{"compound": "Hf₆NiSb₂", "space_group": "P6̄2m, #189", "method": "DFT-r2SCAN", "electron-phonon resistivity at 300 K [μΩ cm]": 45.0}
{"compound": "ZrB12", "space_group": "Fm-3m", "method": "DFT-r2SCAN", "electron-phonon resistivity at 300 K [μΩ cm]": 20.0, "measured": "resistivity = 17.95 μΩ cm (cubic dodecaboride (UB12 type), single crystal, 300 K, DC four-lead resistivity)"}
{"compound": "CuAgAu₂", "space_group": "P4/mmm, #123", "method": "DFT-r2SCAN", "electron-phonon resistivity at 300 K [μΩ cm]": 2.9}
{"compound": "Ti7TaN8", "space_group": "Fm-3m", "method": "DFT-r2SCAN", "electron-phonon resistivity at 300 K [μΩ cm]": 21.0}
{"compound": "Co₃SnGe₂", "space_group": "P6/mmm, #191", "method": "PBEsol + spin-orbit coupling", "electron-phonon resistivity at 300 K [μΩ cm]": 9.0}
{"compound": "Sc2AsTe", "space_group": "R-3m", "method": "PBEsol + spin-orbit coupling", "electron-phonon resistivity at 300 K [μΩ cm]": 22.0}
{"compound": "Dy3SnC", "space_group": "Pm-3m", "method": "DFT-r2SCAN", "electron-phonon resistivity at 300 K [μΩ cm]": 33.0}
{"compound": "SmPd₂Ga₂", "space_group": "I4/mmm, #139", "method": "DFT-r2SCAN", "electron-phonon resistivity at 300 K [μΩ cm]": 24.0}
{"compound": "Nb₃N₂", "space_group": "R3̄c, #167", "method": "DFT-r2SCAN", "electron-phonon resistivity at 300 K [μΩ cm]": 47.0}
{"compound": "Hf₃B₄", "space_group": "Immm, #71", "method": "PBEsol + spin-orbit coupling", "electron-phonon resistivity at 300 K [μΩ cm]": 17.0}
{"compound": "HfZr₂N", "space_group": "Cmc2₁, #36", "method": "PBEsol + spin-orbit coupling", "electron-phonon resistivity at 300 K [μΩ cm]": 61.0}
{"compound": "Ti₂InC MAX phase", "method": "DFT-r2SCAN", "electron-phonon resistivity at 300 K [μΩ cm]": 12.0, "measured": "resistivity = 20 μΩ cm (300 K)"}
{"compound": "ZrNi₂Si₂", "space_group": "I4/mmm, #139", "method": "DFT-r2SCAN", "electron-phonon resistivity at 300 K [μΩ cm]": 12.0}
{"compound": "Ni₂AuGe₄", "space_group": "R3̄m, #166", "method": "DFT-r2SCAN", "electron-phonon resistivity at 300 K [μΩ cm]": 14.0}
{"compound": "fluorite-type NiSi₂", "method": "DFT-r2SCAN", "electron-phonon resistivity at 300 K [μΩ cm]": 12.0, "measured": "resistivity = 50 μΩ cm (approximate value, silicide formed at 750 C)"}
{"compound": "Mn₉Co₇", "space_group": "Pm3̄m, #221", "method": "DFT-PBEsol", "electron-phonon resistivity at 300 K [μΩ cm]": 16.0}
{"compound": "MgCrPd₆", "space_group": "P4/mmm, #123", "method": "DFT-PBEsol", "electron-phonon resistivity at 300 K [μΩ cm]": 27.0}
{"compound": "Sc₆Te₂S", "space_group": "C2/m, #12", "method": "PBEsol + spin-orbit coupling", "electron-phonon resistivity at 300 K [μΩ cm]": 71.0}
{"compound": "Nb5Si3", "space_group": "I4/mcm", "method": "DFT-r2SCAN", "electron-phonon resistivity at 300 K [μΩ cm]": 25.0, "measured": "resistivity = 40 μΩ cm"}
{"compound": "Ta₃W", "space_group": "P4/mmm, #123", "method": "DFT-r2SCAN", "electron-phonon resistivity at 300 K [μΩ cm]": 11.0}
{"compound": "Pt₃Sn₄", "space_group": "R3̄m, #166", "method": "PBEsol + spin-orbit coupling", "electron-phonon resistivity at 300 K [μΩ cm]": 16.0}
{"compound": "ScMgPd₂", "space_group": "P4/mmm, #123", "method": "DFT-r2SCAN", "electron-phonon resistivity at 300 K [μΩ cm]": 8.6}
{"compound": "Cu₇Al", "space_group": "Fm3̄m, #225", "method": "DFT-r2SCAN", "electron-phonon resistivity at 300 K [μΩ cm]": 3.5}
{"compound": "Ti₆Sn₂As", "space_group": "P6̄2m, #189", "method": "DFT-r2SCAN", "electron-phonon resistivity at 300 K [μΩ cm]": 57.0}
{"compound": "YScPd", "space_group": "Pnma, #62", "method": "DFT-r2SCAN", "electron-phonon resistivity at 300 K [μΩ cm]": 110.0}
{"compound": "orthorhombic YPdAl", "method": "DFT-r2SCAN", "electron-phonon resistivity at 300 K [μΩ cm]": 35.0}
{"compound": "YbIn₂", "space_group": "P6₃/mmc, #194", "method": "DFT-r2SCAN", "electron-phonon resistivity at 300 K [μΩ cm]": 20.0}
{"compound": "ErNiAl₄", "space_group": "Cmcm, #63", "method": "DFT-r2SCAN", "electron-phonon resistivity at 300 K [μΩ cm]": 18.0}
{"compound": "EuIrSn₂", "space_group": "Cmcm, #63", "method": "DFT-PBEsol", "electron-phonon resistivity at 300 K [μΩ cm]": 33.0}
{"compound": "ZrMoGe", "space_group": "Pnma, #62", "method": "DFT-r2SCAN", "electron-phonon resistivity at 300 K [μΩ cm]": 40.0}
{"compound": "SrPdSi₃", "space_group": "I4mm, #107", "method": "DFT-r2SCAN", "electron-phonon resistivity at 300 K [μΩ cm]": 22.0}
{"compound": "NiCu₃", "space_group": "Pm3̄m, #221", "method": "DFT-r2SCAN", "electron-phonon resistivity at 300 K [μΩ cm]": 3.0, "measured": "Cu0.75Ni0.25 (alloy, Fm-3m): resistivity = 30.6 μΩ cm (polycrystal, 293 K, annealed, nominal composition)"}